When SnP₃ [R-3m] (at 2 GPa) is calculated with DFT-PBE, the atomic volume is 20.7 Å^3/atom. Experimentally, SnP3 (R-3m) at ambient pressure has a volume of 20.65 Å³/atom (diffraction). When hexagonal ZnSe (+2% biaxial strain in the (0001) plane) is calculated with PET-MAD-S 1.6 (machine-learned potential), the atomic volume is 23.4 Å^3/atom. When unstrained ZnSe (P63mc) is measured, the volume is 22.39 Å³/atom (diffraction). When AgHg [Pm-3m] is calculated with MS2, the atomic volume is 18.8 Å^3/atom. When GaSe [F-43m] is calculated with RPBE+D3, the atomic volume is 29.3 Å^3/atom. In the lab, GaSe (P63/mmc) shows a volume of 24.13 Å³/atom (diffraction). We ran optB88-vdW on SnWS₄ [Cm] and found that its atomic volume is 21.9 Å^3/atom. When La₂ZnTi₃O₁₀ [I-4m2] is calculated with DFT-PBE, the atomic volume is 12.6 Å^3/atom. We ran DFT-PBE on Cd3HgZn2Se6 [P3m1] (+0.75% biaxial strain in the (0001) plane) and found that its atomic volume is 28.0 Å^3/atom. When BaCl₂ [P-3m1] is calculated with PBE+D3(BJ), the atomic volume is 35.1 Å^3/atom. As measured, BaCl2 (Fm-3m) has a volume of 32.95 Å³/atom (diffraction). When Fe [Fm-3m] is calculated with SevenNet-l3i5 (machine-learned potential), the atomic volume is 10.7 Å^3/atom. Experiment gives Fe (Im-3m) a volume of 11.70 Å³/atom (8 K, diffraction). When cubic ZrO₂ is calculated with PET-OMat-S (machine-learned potential), the atomic volume is 11.2 Å^3/atom. Measurements on it find a volume of 11.34 Å³/atom (diffraction). When GaAlNP [R3m] is calculated with DFT-PBE, the atomic volume is 15.9 Å^3/atom. When CdSrHg₂ [Fm-3m] is calculated with DFT-r2SCAN, the atomic volume is 26.3 Å^3/atom. We ran DFT-PBEsol on La₃Ag₃Si₂Ge [P-6] (-1% biaxial strain in the (0001) plane) and found that its atomic volume is 21.8 Å^3/atom. We ran DFT-PBE on LaAuIn [P-62m] and found that its atomic volume is 25.8 Å^3/atom. As measured, it has a volume of 24.79 Å³/atom (diffraction). We ran DFT (LDA) on TiSnSe₄ [P3m1] (+1% biaxial strain in the (0001) plane) and found that its atomic volume is 22.9 Å^3/atom. When In2Ga2SeTe3 [Fmm2] (+1.5% uniaxial strain along [010]) is calculated with SevenNet-l3i5 (machine-learned potential), the atomic volume is 30.9 Å^3/atom. When Ag₂Te [F-43m] is calculated with DFT-PBE, the atomic volume is 24.4 Å^3/atom. As measured, Ag2Te (P21/c) has a volume of 22.61 Å³/atom (diffraction). We ran MACE-MPA-0 (machine-learned potential) on Ni₂GeSi [P2₁/m] (-1.2% biaxial strain in the (001) plane) and found that its atomic volume is 12.8 Å^3/atom. When Li2PdH4 [I4/mmm] is calculated with DFT-r2SCAN, the atomic volume is 9.3 Å^3/atom. When wurtzite AlAs is calculated with DFT (LDA), the atomic volume is 22.4 Å^3/atom. In experiments on AlAs (F-43m), the volume is 22.67 Å³/atom (diffraction). When Na3As-type Na₃Sb is calculated with DFT (LDA), the atomic volume is 27.2 Å^3/atom. In the lab, Na3Sb (P63/mmc) shows a volume of 29.48 Å³/atom (diffraction). We ran DFT-PBE on Ti3TaSi3Ge [Pm] and found that its atomic volume is 15.3 Å^3/atom. When Sr₂LaTaO₆ [Pmm2] is calculated with WC, the atomic volume is 16.9 Å^3/atom. When Ta₂MoTiSi₄ [Pmm2] is calculated with DFT-r2SCAN, the atomic volume is 15.3 Å^3/atom.